Simulation summary

Task: estimate the DFT-r2SCAN result for Mg3B5C [Cmmm].
Answer: volume 9.1 Å³/atom

Task: estimate the r2SCAN+rVV10 result for LuPtN [F-43m].
Answer: volume 14.8 Å³/atom

Task: estimate the DFT-r2SCAN result for ScZrN2 [P-3m1].
Answer: volume 11.7 Å³/atom

Q: What does DFT-HSE06 give for LiCu2VO4 [Pmn2_1]?
A: The volume is 11.4 Å³/atom.

Task: estimate the DFT-r2SCAN result for BaAu2Sn2 [P4/nmm].
Answer: volume 26.4 Å³/atom
In experiments on BaAu2Sn2 (P4/nmm), the volume is 25.76 Å³/atom (273 K, diffraction).

Task: estimate the DFT-r2SCAN result for Ni3Zn4Ge4 [P-43m].
Answer: volume 15.2 Å³/atom

Q: What does DFT-r2SCAN give for Rb2Y2Al2OS6 [P-31m]?
A: The volume is 23.9 Å³/atom.

Q: What does DFT-r2SCAN give for Ba16InGa7Nb8O48 [Fm-3m]?
A: The volume is 13.3 Å³/atom.

Task: estimate the DFT-r2SCAN result for Cs3RbSnO4 [P21/c].
Answer: volume 25.2 Å³/atom

Task: estimate the r2SCAN+D4 result for Hg5Bi2 [R-3m].
Answer: volume 26.7 Å³/atom

Q: What does DFT-r2SCAN give for CaCu2O4 [I4_1/a]?
A: The volume is 10.9 Å³/atom.

Q: What does r2SCAN+rVV10 give for Nb(BO3)(TeO3) [P3]?
A: The volume is 12.4 Å³/atom.

Task: estimate the r2SCAN+U result for Sr4CrV3O12 [Cmmm].
Answer: volume 11.4 Å³/atom

Q: What does DFT-r2SCAN give for MgSb2 [I4_122]?
A: The volume is 31.3 Å³/atom.

Task: estimate the r2SCANh result for YFeO3 [R3c].
Answer: volume 11.6 Å³/atom
Measurements on YFeO3 (Pnma) find a volume of 11.19 Å³/atom (diffraction).

Task: estimate the DFT-r2SCAN result for ThNb3O6 [P6322].
Answer: volume 13.3 Å³/atom

Q: What does DFT-r2SCAN give for NaTa3Ir3CuSnGeSb2 [R3m]?
A: The volume is 19.5 Å³/atom.

Q: What does DFT-r2SCAN give for Sn3Ta4O13 [R3]?
A: The volume is 14.9 Å³/atom.

Q: What does DFT-r2SCAN give for NaN [Pnma]?
A: The volume is 13.7 Å³/atom.

Task: estimate the DFT-r2SCAN result for VMo3O11F [Pc].
Answer: volume 13.0 Å³/atom

Task: estimate the DFT-r2SCAN result for AgTaTeO6 [Pna2_1].
Answer: volume 13.0 Å³/atom

Task: estimate the r2SCAN+rVV10 result for CuInHfSe3 [Cmcm].
Answer: volume 22.6 Å³/atom

Q: What does PBE0 give for Mg2TaN3 [Cmc2_1]?
A: The volume is 13.2 Å³/atom.

Task: estimate the DFT-r2SCAN result for CoAlSi [Aea2].
Answer: volume 13.1 Å³/atom